First-principles data

r2SCAN meta-GGA run on chalcopyrite CdSnP2 (I-42d) finished: calculated direct band gap = 0.75 eV; vs lab value: band gap = 1.2 eV
PBE0 run on Ba3NiTa2O9 (P-3m1) finished: calculated bandgap = 5.76 eV
optB88-vdW run on forsterite (Mg2SiO4) (Pnma) finished: polycrystalline shear modulus G = 78.9 GPa, isotropic Young's modulus = 195 GPa, Poisson's ratio (polycrystalline average) = 0.239, elastic stiffness c11 = 195 GPa, elastic stiffness c12 = 70.0 GPa, elastic stiffness c13 = 65.0 GPa; vs lab value: shear modulus = 81.8 GPa (forsterite, 298 K, resonance ultrasonic spectroscopy), Young's modulus = 201 GPa (orthorhombic, polycrystal, 293 K), Poisson's ratio = 0.242 (296 K, quoted from Chung)
AM05 run on monoclinic NiP2 (C2/c) finished: unit-cell edge length a = 6.324 Å, lattice parameter b = 5.556 Å, lattice parameter c = 5.566 Å, beta = 119.72 degrees; vs lab value: a = 6.374, b = 5.616, c = 5.629 Å (single crystal, 100 K, single-crystal X-ray diffraction, on the paper's own axes)
optB86b-vdW run on trippkeite copper(II) metaarsenite finished: E_form = -1.09 eV atom⁻¹
DFT-LDA run on lillianite Pb₃Bi₂S₆ finished: volume = 24.6 Å³ per atom; vs lab value: volume = 25.89 Å³/atom (diffraction)
HSE06+D3 run on CASN (CaAlSiN₃) (Cc) finished: calculated bandgap = 4.76 eV; vs lab value: CaAlSiN3 (orthorhombic, Cmc21): band gap = 4.91 eV
SCAN run on bismuth oxyselenide (Bi₂O₂Se) (I4/mmm) finished: E_form = -0.89 eV atom⁻¹; vs lab value: formation enthalpy = -437.7 kJ/mol (298 K, temperature dependence of measured decomposition pressure)
r2SCAN+rVV10, corrected for spin-orbit coupling run on Tb₄GaSbS₉ (Aea2) (remark: 4f levels left out) finished: calculated direct band gap = 2.53 eV; vs lab value: band gap = 2.44 eV (orthorhombic)
r2SCAN+D3 run on beryllium carbide (Be₂C) (Fm3̄m) finished: volume = 6.6 Å³ per atom; vs lab value: volume = 6.77 Å³/atom (diffraction)
vdW-DF-cx, Reuss's bound, as under hydrostatic pressure run on titanium(III) oxychloride (TiOCl) (Pmmn) finished: compression modulus = 18 GPa; vs lab value: bulk modulus = 31 GPa (orthorhombic layered oxyhalide, ambient-pressure phase, 300 K, synchrotron x-ray powder diffraction)
revPBE+D3 run on filled skutterudite EuOs₄Sb₁₂ finished: spin moment per Eu atom = 6.79 Bohr magnetons, spin moment per Os atom = 0.07 Bohr magnetons
HSEsol run on CuSiO₃·H₂O (R3̄) (remark: in its own antiferromagnetic order) finished: net spin moment = 0.00 μ_B/atom
HSE06+D3 run on spinel cadmium chromite finished: volume = 11.1 Å³ per atom; vs lab value: volume = 11.34 Å³/atom (diffraction)
B3LYP run on Cu2O(SO4) (C2/m) finished: spin moment per Cu atom = 0.72 Bohr magnetons; vs lab value: ordered moment = 0.86 μB (monoclinic dolerophanite, for Cu, 1.5 K, neutron powder diffraction)
PBE+D3 run on BaHo2CuO5 (Pnma) (remark: in its own antiferromagnetic order; 4f moments left out) finished: net spin moment = 0.00 μ_B/atom
AM05 run on chalcopyrite zinc tin arsenide finished: polycrystalline shear modulus G = 33.0 GPa, isotropic Young's modulus = 83.4 GPa, Poisson's ratio (polycrystalline average) = 0.262, elastic stiffness c11 = 87.2 GPa, elastic stiffness c12 = 44.3 GPa, elastic stiffness c13 = 43.6 GPa; vs lab value: Young's modulus = 97.7 GPa
RPBE run on Ni₂NbAl (Fm3̄m) finished: net spin moment = 0.00 μ_B/atom
PBE0 run on Na3Li(SO4)2·6H2O (R3c) finished: calculated direct band gap = 7.78 eV
HSE06+D3 run on beta-gallium(III) selenide (Cc) finished: volume = 23.8 Å³ per atom; vs lab value: volume = 24.56 Å³/atom (diffraction)
optB88-vdW run on B1 lithium chloride finished: calculated direct band gap = 6.47 eV; vs lab value: band gap = 9.5 eV (approximate, exciton absorption not clearly separated, optical absorption)
BLYP run on cobalt(II) bromide (CoBr₂) (P3̄m1) (remark: it relaxed far from the starting structure; from a calculation that gave no moduli) finished: elastic stiffness c11 = 30.7 GPa, elastic stiffness c12 = 11.7 GPa, elastic stiffness c13 = 0.0 GPa, elastic stiffness c33 = 0.1 GPa, elastic stiffness c44 = 0.1 GPa, elastic stiffness c66 = 9.5 GPa
HSE06 hybrid DFT run on RbSn2Br5 (I4/mcm), on the r2SCAN+rVV10 structure finished: calculated bandgap = 3.02 eV; vs lab value: band gap = 3.08 eV (powder, diffuse reflectance)
rVV10 run on gamma-silicon nitride (Fd3̄m) finished: volume = 8.6 Å³ per atom; vs lab value: Si3N4 (P63/m): volume = 10.39 Å³/atom (150 K, diffraction)